compound & symmetry & case & expt. & functional & remark & ionization potential [eV] \\
\hline
(010) SnSiO$_4$ surface & Pc & 10.7-Å-thick slab & - & HSE06@PBE & - & 9.31 \\
Ti$_2$SeS$_3$ & - & free-standing 2D crystal & - & r2SCAN meta-GGA & - & 6.63 \\
InGaAlN3 & P3m1 & (11-20) surface, 4.9 Å film & - & DFT (PBE) & - & 5.10 \\
HfSe$_2$ & - & free-standing 2D crystal & - & DFT (PBE) & - & 5.44 \\
CaZn2Sb2 & P-3m1 & (10-11) surface, 10.4 Å film & - & DFT (PBE) & - & 4.04 \\
(11-20) Ga$_2$AlP$_3$ surface & P3m1 & 3.8-Å-thick slab & - & HSE06@PBE & - & 6.19 \\
PbSe & - & (001)-oriented slab, t ≈ 9 Å, outermost Pb atoms replaced with Mg & - & HSE06 hybrid DFT & - & 5.47 \\
GeSi2N4 & P21/m & (010) surface, 7.5 Å film & - & HSE06@PBE & - & 6.71 \\
tetragonal SnO & - & free-standing 2D crystal, number of layers: 4 & SnO (P4/nmm): ionisation energy = 4.65 eV (film, p-type, measured in air, photoelectron spectroscopy in air) & DFT-LDA & - & 4.33 \\
(110) zinc-blende ZnS surface & - & 9.6-Å-thick slab & ionisation energy = 7.5 eV ((110) face, photoemission) & revPBE+D3 & - & 5.99 \\
RbSn3 & P63/mmc & (0001) surface, 5.4 Å film & - & vdW-DF-cx & - & 3.24 \\
SnGeSe$_2$ & Pmc2$_1$ & free-standing 2D crystal, 1 monolayer & - & DFT-LDA & doubtful & 5.17 \\
(100) LiGaSSe surface & Pmn2$_1$ & 9.7-Å-thick slab & - & BLYP & - & 5.55 \\
(11-20) GaAlSbAs surface & R3m & 4.2-Å-thick slab & - & DFT (PBEsol) & - & 5.19 \\
TlI & - & (110)-oriented slab, t ≈ 15 Å, outermost Tl atoms replaced with Rb & - & DFT (PBEsol) & - & 4.73 \\
(001) MgZnO$_2$ surface & I4$_1$/amd & 8.6-Å-thick slab & - & HSE06@PBE & - & 5.96 \\